{"formula": "Pb2HfNbO6", "sg": "I4mm", "xc": "SevenNet-0 (machine-learned potential)", "atomic volume [Å³/atom]": 14.2}
{"formula": "copper indium aluminum oxide Cu2InAlO4", "sg": "P-3m1", "case": "uniaxial [0001] strain of -1%", "xc": "DFT-PBE", "atomic volume [Å³/atom]": 12.2}
{"formula": "sodium lithium fluoride Na2LiF3", "sg": "P-3m1", "case": "(0001)-plane biaxial strain: +1%", "xc": "PET-OMAD-S (machine-learned potential)", "atomic volume [Å³/atom]": 11.2}
{"formula": "Ru-Rh compound RuRh", "sg": "Cmmm", "xc": "DFT-PBEsol", "atomic volume [Å³/atom]": 13.8}
{"formula": "gallium aluminum antimonide GaAl2Sb3", "sg": "P3m1", "case": "(10-10)-plane biaxial strain: +0.8%", "xc": "PBE+SOC", "atomic volume [Å³/atom]": 30.4}
{"formula": "Ir-Cu compound IrCu", "sg": "Cmmm", "xc": "vdW-DF-C09", "atomic volume [Å³/atom]": 13.3}
{"formula": "potassium palladium carbide K2PdC2", "sg": "P-3m1", "xc": "DFT-PBE", "atomic volume [Å³/atom]": 24.4}
{"formula": "SnSi5Ge6", "sg": "P-4m2", "xc": "DFT-PBEsol", "atomic volume [Å³/atom]": 22.5}
{"formula": "yttrium niobium oxide YNbO4", "sg": "P2/c", "xc": "AM05", "atomic volume [Å³/atom]": 12.1, "lab value": "YNbO4 (C2/c): volume = 12.36 Å³/atom (diffraction)"}
{"formula": "spinel MnSc2Se4", "case": "uniaxial [001] strain of -4.5%", "xc": "DFT-PBEsol", "atomic volume [Å³/atom]": 23.3}
{"formula": "GeO", "sg": "P4/nmm", "case": "1.5 GPa", "xc": "rev-vdW-DF2", "atomic volume [Å³/atom]": 13.8}
{"formula": "AuSbSSe", "sg": "R3m", "xc": "MACE-MPA-0 (machine-learned potential)", "atomic volume [Å³/atom]": 29.9}
{"formula": "Sn", "sg": "I4/mmm", "xc": "GFN1-xTB (tight binding)", "atomic volume [Å³/atom]": 36.2, "lab value": "Sn (I41/amd): volume = 27.06 Å³/atom (298 K, diffraction)"}
{"formula": "rock salt PbSe", "xc": "DFT-PBEsol", "atomic volume [Å³/atom]": 28.4, "lab value": "volume = 28.67 Å³/atom (298 K, diffraction)"}
{"formula": "scandium indium aluminum nitride ScInAl2N4", "sg": "P1", "case": "P1 ordering, 67% unlike pairs", "xc": "DFT-PBE", "atomic volume [Å³/atom]": 12.7}
{"formula": "cadmium manganese telluride CdMnTe2", "sg": "P-3m1", "xc": "DFT-r2SCAN", "remark": "not the ground state", "atomic volume [Å³/atom]": 26.8}
{"formula": "LaYO3", "sg": "P3m1", "case": "+4.5% biaxial strain in the (10-10) plane", "xc": "DFT-PBE", "atomic volume [Å³/atom]": 15.9}
{"formula": "Ru3PtIrSi5", "sg": "P4mm", "xc": "MACE-MPA-0 (machine-learned potential)", "atomic volume [Å³/atom]": 13.1}
{"formula": "α-CsPbI3", "sg": "Pm-3m", "xc": "MACE-MPA-0 (machine-learned potential)", "atomic volume [Å³/atom]": 52.7, "lab value": "CsPbI3 (Pnma): volume = 44.39 Å³/atom (293 K, diffraction)"}
{"formula": "hcp Ag", "sg": "P63/mmc", "xc": "DFT-PBE", "atomic volume [Å³/atom]": 17.8, "lab value": "volume = 17.81 Å³/atom (diffraction)"}
{"formula": "rock salt TiN", "sg": "Fm-3m", "case": "(001)-plane biaxial strain: +3%", "xc": "DFT-r2SCAN", "atomic volume [Å³/atom]": 10.0, "lab value": "unstrained TiN (Fm-3m): volume = 9.51 Å³/atom (diffraction)"}
{"formula": "strontium ruthenium tin oxide Sr2RuSnO6", "sg": "I4/m", "case": "10 GPa", "xc": "SevenNet-0 (machine-learned potential)", "atomic volume [Å³/atom]": 12.5}
{"formula": "indium antimonide In3Sb", "sg": "Pmm2", "xc": "MACE-MPA-0 (machine-learned potential)", "atomic volume [Å³/atom]": 27.8}
{"formula": "titanium molybdenum nitride TiMo3N4", "sg": "P2/m", "case": "(001)-plane biaxial strain: -0.8%", "xc": "DFT-r2SCAN", "atomic volume [Å³/atom]": 9.8}
{"formula": "lead indium zirconium oxide PbIn2ZrO6", "sg": "R32", "xc": "DFT-r2SCAN", "atomic volume [Å³/atom]": 13.6}
{"formula": "anti-NiAs-type NbN", "case": "uniaxial [1-100] strain of +0.8%", "xc": "DFT-PBEsol", "atomic volume [Å³/atom]": 10.6, "lab value": "unstrained NbN (P63/mmc): volume = 10.55 Å³/atom (diffraction)"}
{"formula": "cubic V3Si", "xc": "AM05", "atomic volume [Å³/atom]": 12.6, "lab value": "volume = 13.15 Å³/atom (diffraction)"}
{"formula": "TiWCN", "sg": "R3m", "xc": "DFT (LDA)", "atomic volume [Å³/atom]": 9.7}
{"formula": "tantalum tungsten molybdenum selenide TaWMo2Se8", "sg": "Pmm2", "case": "(010)-plane biaxial strain: +3%", "xc": "PBE+D3(BJ)", "atomic volume [Å³/atom]": 21.1}
{"formula": "La-In compound La5In3", "sg": "P6_3/mcm", "xc": "DFT-PBE", "remark": "doubtful: it relaxed to a cell whose proportions differ from the given one's by over 8%", "atomic volume [Å³/atom]": 34.1}
{"formula": "cubic CsGeCl3", "sg": "Pm-3m", "xc": "DFT-PBE", "atomic volume [Å³/atom]": 30.4}
{"formula": "spinel Al2CdO4", "xc": "SevenNet-0 (machine-learned potential)", "atomic volume [Å³/atom]": 10.9}